HSE06 gives Li2MgGe [#186] a formation energy of -0.39 eV per atom.
r2SCAN+rVV10 gives CuGe [#194] a formation energy of 0.11 eV per atom.
HSE06 predicts that C4Cl4 [#2] has a calculated band gap of 3.04 eV.
PBE predicts that TaOsSb [#216] has a volume of 20.1 Å³ per atom.
PBE predicts that PbHgF6 [#148] has a magnetic moment of 0.00 μB per atom.
r2SCAN predicts that ThZr2S4 [P2/m] has a bulk modulus of 97 GPa.
r2SCAN predicts that Th3Ir2AuGa3 [#189] has a density of 12.95 g/cm³, an energy above competing phases of 0 meV/atom, a cohesive energy of 5.80 eV/atom and a states at Fermi level of 0.28 per eV per atom.
HSE06 predicts that AgInTe2 [I-42d] has a calculated band gap of 0.99 eV. Experiment gives it a band gap of 0.96 eV.
r2SCAN predicts that W4Co3B2 [#65] has a formation energy of -0.05 eV per atom.
r2SCAN predicts that MgV7O8 [#225] has a magnetic moment of 0.00 μB per atom.
r2SCAN+rVV10 gives KPbCl3 [Pnma] a density of 4.19 g/cm³, an energy above competing phases of 13 meV/atom and a cohesive energy of 3.39 eV/atom.
r2SCAN+rVV10 predicts that Cu2MnSiSe4 [#7] has a magnetic moment of 0.00 μB per atom.
PBEsol+DMFT at 600 K with a fixed double counting predicts that CaLaNi8C2 [#191] has a magnetic ions' share of the states at the poorer edge of the gap by DMFT, taken as 0 if there is no gap or a wide band sets it of 0.0 %.
r2SCAN predicts that LaCoSb2 [#129] has a volume of 24.7 Å³ per atom.
r2SCAN gives Zr5Tl3 [#140] a calculated band gap of 0.00 eV.
r2SCAN gives Mg2SbN3 [#136] a formation energy of -0.49 eV per atom.
r2SCAN+U predicts that NaSrCrF6 [#14] has a calculated band gap of 4.16 eV.
HSE06 gives SrS2 [I4/mcm] a calculated least direct gap of 3.03 eV.
PBE gives K3Mn3Br4Cl8 [#2] a volume of 30.5 Å³ per atom.
r2SCAN predicts that CsAg3O4 [#123] has a volume of 20.0 Å³ per atom.
HSEsol predicts that TlCu4S3 [#123] has a density of 6.79 g/cm³ and an energy above competing phases of 13 meV/atom.
PBE gives YCCl [#12] a density of 3.42 g/cm³, an energy above competing phases of 26 meV/atom, a cohesive energy of 5.78 eV/atom and a states at Fermi level of 0.26 per eV per atom.
r2SCAN linear response gives Th2Co9Ni8 [#166] (transition: Curie) a Curie-Weiss temperature by linear response of 2113 K, a magnon bandwidth by linear response of 859 meV and a spin-wave stiffness by linear response of 717 meV Å².
HSE06 gives TlI (thallium iodide) [#148] a calculated band gap of 2.56 eV. As measured, TlI (Cmcm) has a band gap of 2.79 eV.
r2SCAN predicts that Th2Ni7 [#166] has a formation energy of -0.38 eV per atom.
PET-MAD, harmonic (on a structure that the potential relaxed and DFT didn't) predicts that Cs2PtPo2 [Immm] has a lowest optical phonon at Γ (negative if imaginary) by a learned potential of 36 cm⁻¹, a highest phonon at Γ without the LO shift by a learned potential of 138 cm⁻¹, a lowest phonon among the waves that double the cell (negative if imaginary) by a learned potential of 19 cm⁻¹, a most imaginary phonon (negative, or 0 if there is none) by a learned potential of 0 cm⁻¹, a top of the phonon spectrum by a learned potential of 138 cm⁻¹ and a mean phonon frequency by a learned potential of 70 cm⁻¹.
r2SCAN+rVV10 predicts that Li2AuBi [F-43m] has a bulk modulus of 56 GPa.
r2SCAN gives Nb5Te4 [#87] a volume of 22.2 Å³ per atom. In experiments on it, the volume is 21.63 Å³/atom (diffraction).
r2SCAN predicts that TiCr2H4 [#139] has a density of 4.67 g/cm³, an energy above competing phases of 36 meV/atom, a cohesive energy of 3.20 eV/atom and a states at Fermi level of 0.34 per eV per atom.
r2SCAN gives Nb2CrAu2 [I4/mmm] a formation energy of -0.03 eV per atom.
HSE06 predicts that LiLaTeF2 [#166] has a formation energy of -2.98 eV per atom.
HSEsol predicts that BaBeGe2Te6 [#1] has a formation energy of -0.53 eV per atom.